Computed values

[MACE-MPA-0+D3(BJ) (machine-learned potential)] Te (C2) (remark: doubtful: it relaxed to a cell whose proportions differ from the given one's by over 8%): volume per atom = 30.8 A^3/atom [measured: Te (P3121): volume 33.99 Å³/atom (diffraction)]
[PBE] wulfenite (PbMoO4) (I41/a): reciprocal of the direction-averaged inverse hole effective mass = 1.432 m₀
[r2SCAN] Nb3HfO8 (Immm): ΔH_f = -2.99 eV atom⁻¹
[PBE] ordered Cd0.5Zn0.5Te (R3m), boron-on-zinc substitution, 1 out of 7 (remark: doubtful): substitutional energy = 3.36 eV
[PBE] PbGeCSi (R3m): DOS within ~0.4 eV of E_F = 0.090 states/eV per atom
[r2SCAN] Na6ZnSn2 (C2/m), (010) facet, 5.5 Å slab: E_surf = 0.33 J/m^2
[r2SCAN] Al3PAsSb (Cm), (010) facet, 6.1 Å slab (remark: doubtful: it includes the strain energy of another functional's geometry): E_surf = 0.84 J/m^2
[r2SCAN] rock-salt YSe (Fm-3m), S_Se center, 1/16 substitution: substitutional energy = -0.53 eV
[SevenNet-0 (machine-learned potential)] Au3CuSn4 (C2/m): volume per atom = 22.7 A^3/atom
[HSE06] CeTe (Fm-3m): calculated electronic band gap = 0.00 eV
[RPBE] InGaN2 (P3m1), (11-20) facet, 8.4 Å slab: EA = 4.18 eV
[PBE] GeSiO4 (P21/c), (010) facet, 4.4 Å slab: average nearest-neighbor distance = 1.752 Å, extent of the slab's atomic coordinates along the surface normal = 4.061 Å, smallest interatomic separation = 1.711 Å
[HSE06@PBE] SiO2 (P-1), neutral Si vacancy (site 1 of 2), 36-atom cell (remark: doubtful: differences from other cells or methods may come from unequal k-meshes, smearings or other settings): highest spin moment of any atom = 0.586 Bohr magnetons
[PBEsol] hexagonal CdTe, (11-20) facet, 13.8 Å slab: EA = 3.94 eV [measured: CdTe (F-43m): electron affinity 4.28 eV]
[LDA] YScInN3 (I4mm) (remark: doubtful: it includes the strain energy of another functional's geometry): ΔH_f = -1.46 eV atom⁻¹
[PBE] NiCu2, film with its surfaces parallel to the (010) planes, thickness t ≈ 7 Å: vacuum work function = 4.69 eV
[BLYP] SrCaTiSnO6 (Pmmm): reciprocal of the direction-averaged inverse hole effective mass = 1.232 m₀
[PBEsol] B2 VMn: DOS within ~0.2 eV of E_F = 0.348 states/eV per atom, mean magnitude of the group velocity on the Fermi surface = 5.313 10⁵ m/s
[LDA] FePt2Ni (P4/mmm), Cu_Ni center, 1/8 substitution (remark: not the ground state): DOS within ~0.4 eV of E_F = 1.016 states/eV per atom, electron spin polarization in an energy window around E_F = -40.70 %, M_tot per cell = 35.52 Bohr magnetons, highest spin moment of any atom = 3.018 Bohr magnetons
[r2SCAN] Sn3Se2Te (Immm): a-axis lattice constant = 4.335 Å, b = 6.157 Å, cell length c = 13.00 Å, mass density = 6.142 g/cm3, average nearest-neighbor distance = 3.024 Å, smallest interatomic separation = 3.008 Å
[PBE] Ga4AsP3 (P-43m): ΔH_f = -0.40 eV atom⁻¹
[PBEsol] PtPb4 (Ccce): K_0 = 53 GPa
[rSCAN] In4GaSb5 (Imm2) (remark: doubtful: it includes the strain energy of another functional's geometry): ΔH_f = -0.23 eV atom⁻¹
[LDA] Ga3PSb2 (Imm2), (100) facet, 6.2 Å slab: calculated direct band gap = 0.599 eV